According to SCAN, IrCuAl2 (space group Fm-3m) has a density of states within about 0.2 eV of the Fermi level of 0.339 states/eV per atom and a mean Fermi velocity of 8.617 10⁵ m/s.

According to LDA, A-type Y$_2$O$_3$ (space group P$\bar{3}$m1) ((0001) in-plane biaxial strain of +1.6%) has a mean electronic relative permittivity of 4.491, a long-wavelength refractive index (mean over directions) of 2.119 and a birefringence (extraordinary less ordinary index) of -0.029. Experimentally, unstrained Y2O3 (Ia-3) has an electronic permittivity of 3.72 (square of refractive index) and a refractive index of 1.92 (mean index).

According to LDA, L12 Co$_3$Pt has a magnetic moment of 1.31 μB/atom.

At the r2SCAN level, tetragonal Ga$_4$PAsSb$_2$ (space group P$\bar{4}$m2) (keeping the In$_4$PAsSb$_2$ lattice) (remark: without LO-TO splitting) shows a highest zone-center phonon of 259 cm-1.

At the r2SCAN level, rhombohedral strontium nickel bromide (SrNiBr$_6$) (space group R$\bar{3}$m) shows a density of states within about 0.2 eV of the Fermi level of 0.204 states/eV per atom.

At the PET-OMat-S (machine-learned potential) level, chalcopyrite BeSiN2 (space group I-42d) (at 10 GPa) shows a mean lattice thermal conductivity at 300 K of 204.6 W/(m K), a lattice thermal conductivity across the c axis at 300 K of 196.9 W/(m K), a lattice thermal conductivity along the c axis at 300 K of 220.1 W/(m K) and a mean lattice thermal conductivity at 300 K with a single isotope of each element of 215.3 W/(m K).

According to LDA, cubic intermetallic ZrAuIn (space group F$\bar{4}$3m) has a lowest optical phonon at the zone centre (negative if imaginary) of 159.8 cm⁻¹.

At the PBEsol level, tetragonal intermetallic TaZnGa$_2$ (space group P4/mmm) shows a bulk modulus of 139 GPa.

At the PBEsol level, monoclinic In$_2$NaKI$_3$Br (space group Pm) shows a longitudinal speed of sound in a polycrystal of 2.372 km/s, a transverse speed of sound in a polycrystal of 1.216 km/s and an elastic Debye temperature of 120.9 K.

At the PBEsol level, rhombohedral BSiPN$_4$ (space group R3) (+4.5% biaxial strain parallel to (10$\bar{1}$0), zero out-of-plane strain) shows an energy relative to the unstrained cell of 70.17 meV/atom and a mean in-plane stress, positive in tension of 19.33 GPa.

According to N12-SX, CsKLiSb (space group R3m) has a computed band gap of 0.59 eV.

At the PBEsol level, rhombohedral intermetallic BaPdInGa (space group R3m) shows a density of states within about 0.2 eV of the Fermi level of 0.725 states/eV per atom and a mean Fermi velocity of 4.198 10⁵ m/s.

According to HSE06, delafossite CuLaO$_2$ has a computed band gap of 3.88 eV.

According to r2SCAN, tetragonal cobalt nickel gallium germanide (CoNi$_3$Ga$_4$Ge$_4$) (space group I$\bar{4}$2m) (remark: without LO-TO splitting) has a highest zone-center phonon of 269 cm-1.

At the WC level, L10 FePt (space group P4/mmm) shows a density of states within about 0.2 eV of the Fermi level of 0.634 states/eV per atom, a mean Fermi velocity of 5.063 10⁵ m/s, a spin polarisation near the Fermi level of -33.57 % and a largest spin moment on one atom of 2.868 μB. When it is measured, the ordered moment is 2.8 μB (for Fe, by neutron diffraction, on a bulk sample).

At the PBEsol level, tetragonal francium rubidium tantalum oxide (FrRb$_2$TaO$_4$) (space group I$\bar{4}$2m) shows a lowest optical phonon at the zone centre (negative if imaginary) of -33.89 cm⁻¹, a mean electronic relative permittivity of 2.917, a long-wavelength refractive index (mean over directions) of 1.708 and a birefringence (extraordinary less ordinary index) of -0.005.